compound  symmetry  case  method  remark  result  experiment
LuTiSbO₆  P312  -  DFT (PBEsol)  without LO-TO splitting  top zone-centre optical mode 671 1/cm  -
MoVS₂Se₂  P3m1  at 4 GPa  HSE12s  -  total magnetic moment per atom 0.17 μB/atom  -
zinc-blende CdS  -  -  WC  -  mean atomic volume 24.6 Å3/atom  volume = 24.81 Å³/atom (diffraction)
CaBi₂TiO₆  R3  at 6 GPa  r2SCAN meta-GGA  -  static εr 36.6  -
HgInBr  F-43m  with the lattice vectors of HgInI  DFT-LDA  -  calculated minimum direct band gap 1.863 eV  -
TaVTi₄Ga₂  I4/mmm  (001)-plane biaxial strain: +1%  r2SCAN meta-GGA  -  relative change in the (001) interplanar spacing -1.391 %  -
CsYSnCl₆  P312  (0001)-plane biaxial strain: -2.25%  r2SCAN meta-GGA  -  calculated band-gap energy 4.31 eV  -
ordered Cd₀.₆Zn₀.₄Te  R3m  ε_[11-20] = +3%, uniaxial  HSE06 hybrid DFT  -  calculated band-gap energy 1.49 eV  Cd0.6Zn0.4Te (alloy, F-43m): band gap = 1.84 eV (film, 4.5 K, exciton photoluminescence plus binding energy)
YLaNi₄Ga₂  P-6m2  -  r²SCAN+rVV10  -  formation energy per atom -0.52 eV atom⁻¹  -
Sc₂InAl₃N₆  P3m1  -  PET-MAD-S 1.6 (machine-learned potential)  -  frequency of the lowest Γ-point optical mode (negative values denote imaginary frequencies) 98.28 1/cm; average lattice thermal conductivity at 300 K 9.318 W/(m K); phonon thermal conductivity perpendicular to the c-axis at 300 K 9.797 W/(m K); c-axis phonon thermal conductivity κph at T = 300 K 8.360 W/(m K); mean phonon thermal conductivity κph at 300 K, excluding phonon-isotope scattering 9.328 W/(m K)  -
Sr2YScAg2Se6  Cm  -  r2SCAN meta-GGA  -  average electron effective mass 0.49 m_0  -
YTiB4  Immm  -  MS2  -  near-Fermi-level density of states (DOS, window half-width ≈ 0.2 eV) 0.244 states/eV per atom  -
Cu₃N  Pm-3m  -  HSEsol  -  calculated band-gap energy 0.80 eV  optical gap = 1.92 eV (anti-ReO3, UV-vis absorption)
ZrTe4  P4/mcc  -  PET-OMAD-S (machine-learned potential)  -  mean atomic volume 30.7 Å3/atom  -
TiMo₂RuN₂  Imm2  -  r²SCAN+SOC  -  mean atomic volume 11.7 Å3/atom  -
CaPd₂Sn  P4/mmm  -  HSE06 hybrid DFT  -  mean atomic volume 19.2 Å3/atom  -
RhAgCu₄  F-43m  -  LAK  -  near-Fermi-level density of states (DOS, window half-width ≈ 0.2 eV) 0.426 states/eV per atom  -
HfO₂  Pa-3  -  HSE06 hybrid DFT  -  formation energy per atom -3.49 eV atom⁻¹  HfO2 (phase not stated): formation enthalpy = -1118 kJ/mol, or -3.862 eV/atom (298 K)
In₂GaP₂As  Cm  -  HSE06 hybrid DFT  -  calculated minimum direct band gap 1.174 eV; hole eff. mass (directional harmonic avg.) 0.166 m_0  -
Li₆Br₂I₃Cl  P1  -  evGW0@r²SCAN  -  calculated band-gap energy 6.90 eV  -
Ta3Si2  P4/mbm  -  DFT (PBEsol)  -  mean atomic volume 15.4 Å3/atom  -
Fe₄HfSi₃  P4/mmm  biaxially strained by -3% in the (001) plane, cell otherwise fixed  DFT (PBEsol)  doubtful: the average over energy may be far from the value at the Fermi level itself, and can even change the other way  near-Fermi-level density of states (DOS, window half-width ≈ 0.2 eV) 0.300 states/eV per atom  -
Mg₄CuAg₂  R-3m  -  SevenNet-0 (machine-learned potential)  -  elastic stiffness c44 12.83 GPa; VRH Poisson's ratio 0.365; aggregate compressional wave velocity VP 3.847 km/s; vt (polycrystal) 1.772 km/s; θD from the mean sound velocity 221.0 K  -
LuScZnIn  I4/mmm  (110)-plane biaxial strain: +3%  r2SCAN meta-GGA  -  lattice parameter along the a axis 4.917 angstrom; cell length c 14.61 angstrom; calculated density 7.539 g/cc; mean nearest-neighbor separation 3.009 angstrom; distance from indium to the closest atom in its first coordination shell 3.137 angstrom; maximum first-shell bond length around indium 3.652 angstrom  -